DFT results

Cd3Ga2Si2Sr2Zn [No. 5]
functional: PET-OMat-S (machine-learned potential)
remark: without LO-TO splitting
highest optical phonon frequency at Γ: 299 1/cm

FO3SSb [No. 11]
functional: HSE06 hybrid DFT
computed band gap: 4.97 eV

PtAl [Pmmn]
functional: HSE06 hybrid DFT
lowest zone-center optical phonon frequency (negative if imaginary): 38.34 1/cm

Se2Si [No. 164]
functional: optB88-vdW
lowest zone-center optical phonon frequency (negative if imaginary): 125.2 1/cm

Hg4S2SeTe [No. 6]
functional: DFT (PBEsol)
heat of formation: -0.16 eV/atom

Ga2Sb [P63/mmc]
functional: PET-OMAD-S (machine-learned potential)
lowest zone-center optical phonon frequency (negative if imaginary): 20.63 1/cm

CaZn7O8 [P3m1], +2.25% biaxial strain in the (10-10) plane
functional: HSE06 hybrid DFT
computed direct band gap: 2.680 eV

PdTe5 [Cmmm], at 1.5 GPa
functional: WC
computed band gap: 0.00 eV

CdPb4S5 [No. 166]
functional: DFT (PBEsol)
remark: doubtful
CBM effective mass: 0.24 m_e

ZrV2 [I4/mmm]
functional: DFT-LDA
V/N: 15.6 A^3/atom
expt.: ZrV2 (Fd-3m): volume = 17.09 Å³/atom (diffraction)

Al4NAs2P [P3m1]
functional: DFT (PBEsol)
polycrystalline shear modulus in the Voigt-Reuss-Hill approximation: 32.16 GPa
modulus of elasticity (Hill average): 85.98 GPa
elastic stiffness coefficient c11: 122.3 GPa
elastic stiffness coefficient c12: 76.28 GPa
elastic stiffness coefficient c13: 54.24 GPa
elastic stiffness coefficient c33: 179.3 GPa

ε-NTa [No. 189]
functional: DFT (PBEsol)
V/N: 11.2 A^3/atom
expt.: volume = 11.34 Å³/atom (diffraction)

Al2BrClS2 [No. 8]
functional: HSE06+D3
mean distance between the sulfur site and the 3 closest atoms: 2.297 Å

AlSb3Ti2 [No. 115]
functional: DFT (PBEsol)
lowest zone-center optical phonon frequency (negative if imaginary): 97.23 1/cm
basal-plane resistivity due to electron-phonon scattering at 300 K: 22.96 μΩ cm
phonon-limited electrical resistivity ρc at 300 K: 127.4 μΩ cm
e-ph coupling constant: 0.294
conduction-electron mean free path at 300 K: 7.274 nm

Bi3Sb2Te [P-3m1]
functional: DFT-LDA
electronic density of states near the Fermi level (within about 0.2 eV): 0.598 states/eV per atom

As3CsMg4 [No. 123]
functional: r2SCAN meta-GGA
heat of formation: -0.83 eV/atom